DFT results

Calculations on CsInTe [#63] with PET-OMat-S (machine-learned potential) yield a formation energy per atom of -0.7 eV per atom.
With r2SCAN meta-GGA, we obtain for Sn6Ge5Si5 [P3m1] (+2% biaxial strain in the (0001) plane) an a-axis lattice constant of 4.276 Å, a lattice parameter c of 27.38 Å, a theoretical density of 4.656 g/cm3, a mean nearest-neighbour distance of 2.553 Å, a shortest Si–neighbor distance in the first coordination shell of 2.380 Å and a longest Si bond length in the first coordination shell of 2.629 Å.
With vdW-DF2, we obtain for MoTi3NiSi7 [#25] a mean density of states in a window of roughly ±0.4 eV centred on EF of 0.585 states/eV per atom.
Calculations on ScTaCoSi2 [#12] (P = 2 GPa) with SevenNet-l3i5 (machine-learned potential) yield a volume of 15 Å3/atom.
With DFT (PBEsol), we obtain for PbRuO3 [Pnma] (at 2 GPa) a longest Pb bond length in the first coordination shell of 2.491 Å and a relative volume variation of -1.053 %.
With MACE-MPA-0 (machine-learned potential), we obtain for CdZn4O5 [#71] (remark: without LO-TO splitting) a highest Γ-point phonon frequency of 501 cm-1.
With HSE06+D3(BJ), we obtain for Hf2S3Te [P3m1] a formation energy per atom of -1.6 eV per atom.
With HSE06 hybrid DFT, we obtain for LiAlW2O8 [#164] a formation energy per atom of -2.3 eV per atom.
With DFT (PBEsol), we obtain for Ti3NO2 [#164] a mean density of states in a window of roughly ±0.2 eV centred on EF of 0.519 states/eV per atom.
With DFT-LDA, we obtain for FePt6Cu [P4/mmm] a net magnetization of 0.5 μ_B/atom. Experimentally, FePt6Cu (alloy, Pm-3m) has a saturation moment per atom of 0.5125 μB (5 K, SQUID magnetization at 5 T).
Calculations on InScZnO4 [R3m] with DFT-LDA yield a theoretical bandgap of 1.8 eV.
Calculations on Cr2PdTe6 [#162] (P = 2 GPa) with DFT-LDA yield a theoretical bandgap of 0.0 eV.
Calculations on Zr2TaNbGe2 [#71] with PET-OMAD-S (machine-learned potential) (remark: without LO-TO splitting) yield a highest Γ-point phonon frequency of 254 cm-1.
Calculations on AgCdHgBSe4 [#82] ([100] axis strained by +3%, remaining dimensions unchanged) with vdW-DF-cx (remark: doubtful: the gap is so narrow that the bands may be crossed or inverted) yield a theoretical bandgap of 0.0 eV.
Calculations on gamma-Si3N4 [Fd-3m] (-1.5% biaxial strain in the (111) plane) with HSE06+BSE yield a reflectance at 589 nm of 15.07 % and a RI at 589 nm of 2.269. In experiments on unstrained Si3N4 (phase not stated), the refractive index is 2 (at 500 nm).
With SCAN, we obtain for Ti4SnC2Se [#187] (P = 5 GPa) a theoretical bandgap of 0.0 eV.
With optB88-vdW, we obtain for C16H11N3 [P-1] (at 3 GPa) a theoretical direct band gap of 1.633 eV.
With HSE06 hybrid DFT, we obtain for CO2 [Cmce] (remark: doubtful: it includes the strain energy of another functional's geometry) a formation energy per atom of -1.3 eV per atom.
Calculations on Cu4CoSn2S7 [#5] with rSCAN (remark: not the ground state) yield a maximum spin magnetic moment on a single atom of 2.348 μB.
Calculations on VPt3 [#194] with r2SCAN+rVV10 yield a formation energy per atom of -0.5 eV per atom. When VPt3 (I4/mmm) is measured, the formation enthalpy is -110 kJ/mol, or -0.284 eV/atom (direct synthesis calorimetry at 1473 K).
Calculations on Cd7Cu [#69] with HSE12s (remark: doubtful: it relaxed to a cell whose proportions differ from the given one's by over 8%) yield a volume of 21 Å3/atom.
With DFT (PBEsol), we obtain for Ir3Ru2 [#139] a mean density of states in a window of roughly ±0.2 eV centred on EF of 0.844 states/eV per atom.
With OFR2, we obtain for In6N4PAs [P3m1] (at 4 GPa) a volume of 18 Å3/atom.
With r2SCAN meta-GGA, we obtain for WO3 [#14] (remark: doubtful) a b of 5.209 Å, a mean nearest-neighbour distance of 1.802 Å and a minimum distance from W to any other atom of 1.769 Å.